1. trigonal ZnSnMg₄O₆ in P3̄m1: hybrid DFT (HSE06) volume 10.3 A^3/atom
2. rhombohedral RhCuS₂ in R3̄m: r2SCAN+D3(BJ)-ATM+SOC volume 18.0 A^3/atom
3. InAl2PAs2 in I-4m2: GFN1-xTB (tight binding) volume 23.3 A^3/atom
4. hexagonal BaSi₂ in P6/mmm: TM volume 24.2 A^3/atom; vs lab value: volume = 26.87 Å³/atom (diffraction)
5. tetragonal Cu₂W in I4/mmm: HSEsol volume 12.8 A^3/atom
6. Rh6GaSn in Cmmm: DFT (PBEsol) volume 14.2 A^3/atom
7. rhombohedral ordered In₀.₆Al₀.₄P₀.₄Sb₀.₆ in R3m: HSEsol volume 28.0 A^3/atom
8. monoclinic NbY₂KO₆ in C2/m: MACE-MPA-0 (machine-learned potential) volume 14.6 A^3/atom
9. monoclinic HfAu₂Cl₂Br₄ in C2/m: DFT (r2SCAN) volume 34.0 A^3/atom
10. tetragonal Ba₂Sb in I4/mmm: DFT (PBEsol) volume 40.9 A^3/atom
11. orthorhombic NiCu₂Ta₄ in Cmmm: SevenNet-l3i5 (machine-learned potential) volume 15.2 A^3/atom
12. tetragonal ordered Ge₀.₅Si₀.₅C in P4̄m2, under an applied pressure of 8 GPa: DFT (r2SCAN) volume 10.7 A^3/atom
13. Ga5PAs4 in Imm2: PET-MAD-S 1.6 (machine-learned potential) volume 22.3 A^3/atom
14. orthorhombic ordered Mg₀.₅Hg₀.₅Te in Amm2: hybrid DFT (HSE06) volume 34.9 A^3/atom
15. cubic AgKGeCl₆ in F4̄3m: r2SCANh volume 24.0 A^3/atom
16. RhAsSe in P213, -1.5% biaxial strain in the (111) plane: DFT (r2SCAN) volume 17.4 A^3/atom
17. hexagonal In₂Cu₂ZrY in P6̄m2: DFT (LDA) volume 19.2 A^3/atom
18. Ca2PdNiZn in Imm2, +3% biaxial strain in the (001) plane: vdW-DF3-opt1 volume 20.1 A^3/atom
19. trigonal ordered Ga₀.₅Al₀.₅Se₀.₅S₀.₅ in P3m1, (0001) in-plane biaxial strain of -1%: PBEsol+D3(BJ) volume 21.7 A^3/atom
20. orthorhombic Sc₃Te in Cmcm: DFT (LDA) volume 21.9 A^3/atom
21. Ag2Ga2GeO6 in C2/m, at 9 GPa: PET-OMat-S (machine-learned potential) volume 12.1 A^3/atom
22. SrZnC2O6 in R-3, +1.5% biaxial strain in the (10-10) plane: SevenNet-l3i5+D3(BJ) (machine-learned potential) volume 12.0 A^3/atom
23. stannite-type HgCu₂GeS₄: r2SCAN+SOC volume 19.8 A^3/atom; vs lab value: volume = 19.84 Å³/atom (diffraction)
24. triclinic Mg₃CaSb₂N₆ in P1: DFT (PBEsol) volume 14.3 A^3/atom
25. orthorhombic ordered HgSe₀.₅S₀.₂₅Te₀.₂₅ in Amm2: Stillinger-Weber (force field) volume 28.6 A^3/atom
26. AlB2-type ZrB₂: hybrid DFT (HSE06) volume 10.2 A^3/atom; vs lab value: volume = 10.18 Å³/atom (diffraction)
27. rhombohedral AcMgGeBr in R3̄m, under an applied pressure of 0.5 GPa: r2SCAN+D3(BJ) volume 30.1 A^3/atom
28. A15 Nb₃Si: optB86b-vdW volume 16.5 A^3/atom; vs lab value: Nb3Si (Pm-3m): volume = 18.79 Å³/atom (diffraction)
29. C11b Cr2Al in I4/mmm, -1.6% biaxial strain in the (110) plane: MACE-MPA-0 (machine-learned potential) volume 12.5 A^3/atom
30. monoclinic In₂Se₃ in Cm: PET-MAD-S 1.6+D3(BJ) (machine-learned potential) volume 25.8 A^3/atom; vs lab value: In2Se3 (R-3m): volume = 27.85 Å³/atom (diffraction)
31. cubic FeAlSr₆O₂ in Fm3̄m, [111] axis strained uniaxially by -1%: MACE-MPA-0 (machine-learned potential) volume 28.1 A^3/atom
32. tetragonal GaSrN in P4/nmm, [100] axis strained uniaxially by -1%: hybrid DFT (HSE06) volume 18.6 A^3/atom